{"formula": "zinc silicate", "sg": "I-42d", "case": "pressure: 3 GPa", "xc": "GGA-PBEsol", "remark": "without LO-TO splitting", "highest phonon wavenumber at q = 0 (without LO–TO splitting) [cm-1]": 922}
{"formula": "ZrFe4Au", "sg": "F-43m", "xc": "GGA-PBEsol", "remark": "without LO-TO splitting", "highest phonon wavenumber at q = 0 (without LO–TO splitting) [cm-1]": 319}
{"formula": "GaAl2N3", "sg": "I-4m2", "case": "-4.5% strain along [001], no Poisson relaxation", "xc": "GGA-PBEsol", "remark": "without LO-TO splitting", "highest phonon wavenumber at q = 0 (without LO–TO splitting) [cm-1]": 790}
{"formula": "MgAs2O6", "sg": "P-31m", "xc": "AM05", "remark": "without LO-TO splitting", "highest phonon wavenumber at q = 0 (without LO–TO splitting) [cm-1]": 727}
{"formula": "KAg3ZrSe4", "sg": "P-43m", "case": "+1.6% uniaxial strain along [110], other dimensions held", "xc": "HSE06", "remark": "without LO-TO splitting", "highest phonon wavenumber at q = 0 (without LO–TO splitting) [cm-1]": 281}
{"formula": "niobium diarsenide", "sg": "C2/m", "xc": "PET-OMat-S+D3(BJ) (machine-learned potential)", "remark": "without LO-TO splitting", "highest phonon wavenumber at q = 0 (without LO–TO splitting) [cm-1]": 284, "experimental value": "highest zone-centre phonon 300 cm⁻¹ (monoclinic, single crystal, 10 K, polarized Raman scattering)"}
{"formula": "TaV2MoO6", "sg": "R3", "case": "at 7.5 GPa", "xc": "SevenNet-l3i5 (machine-learned potential)", "remark": "without LO-TO splitting", "highest phonon wavenumber at q = 0 (without LO–TO splitting) [cm-1]": 711}
{"formula": "ordered Sr0.5Ca0.5Ir2Ge2", "sg": "Cmmm", "case": "+0.5% isotropic strain within the (001) plane", "xc": "PET-OMat-S (machine-learned potential)", "remark": "without LO-TO splitting", "highest phonon wavenumber at q = 0 (without LO–TO splitting) [cm-1]": 253}